[WC] ZrAg5 (P-62m): calculated VBM–CBM gap = 0.00 eV
[r2SCAN+SOC] Nb4Co3Ir (I4/mmm), -3% uniaxial strain along [110]: calculated VBM–CBM gap = 0.00 eV
[r2SCAN+D3(BJ)-ATM] Ba2Cu2STeSe (Cm): calculated VBM–CBM gap = 1.20 eV
[MS-PBEl] zinc-blende ZnS (F-43m, No. 216), under biaxial strain of -2% in the (110) plane: calculated VBM–CBM gap = 2.52 eV; vs expt.: unstrained ZnS (zincblende, F-43m): band gap 3.7 eV (300 K)
[r2SCAN+SOC] Ti2MoGa (P4/mmm, No. 123): calculated VBM–CBM gap = 0.00 eV
[PBEsol+DMFT] ZrTiPtSe6 (P3m1, No. 156): calculated VBM–CBM gap = 0.00 eV
[DFT (LDA)] CsIrTe2 (P63/mmc, No. 194): calculated VBM–CBM gap = 0.79 eV
[HISS+SOC] CdIn2PbAs4 (I-42m, No. 121) (remark: doubtful: so small a gap may close between the k-points): calculated VBM–CBM gap = 0.10 eV
[DD-RSH-CAM] NaMg2AlTe4 (I-42m, No. 121), pressurized to 1.5 GPa: calculated VBM–CBM gap = 3.46 eV
[DFT-r2SCAN] CsLiZnF6 (P312, No. 149), shear strain of +3% between the [11-20] and [1-100] directions: calculated VBM–CBM gap = 0.00 eV
[revTPSS] NaLuPo2 (R-3m, No. 166), ε_[11-20] = +0.8%, uniaxial: calculated VBM–CBM gap = 1.02 eV
[DFT-HSE06] BeBiO3 (R3, No. 146): calculated VBM–CBM gap = 2.17 eV
[DFT-HSE06] ZnGaPS (R3m, No. 160): calculated VBM–CBM gap = 2.78 eV
[DFT-HSE06] LiInTe2 (P-3m1), at 6 GPa: calculated VBM–CBM gap = 0.67 eV; vs expt.: LiInTe2 (chalcopyrite, I-42d) at ambient pressure: band gap 1.46 eV
[DFT-HSE06] BeHgSn2As4 (I-4): calculated VBM–CBM gap = 0.47 eV
[DFT-HSE06] RuGe (R-3m, No. 166), lattice fixed to that of PtGe: calculated VBM–CBM gap = 0.00 eV; vs expt.: unstrained RuGe (B20 cubic, P213): band gap 0.15 eV (ceramic, electrical resistivity)